1. S1 Se2 Te2 Zn5 in R3m, no. 160: PET-OMAD-S (machine-learned potential) average volume per atom 24 Å^3/atom
2. zinc-blende CdTe: PET-OMAD-S (machine-learned potential) average volume per atom 34 Å^3/atom [measured: volume = 34.01 Å³/atom (diffraction)]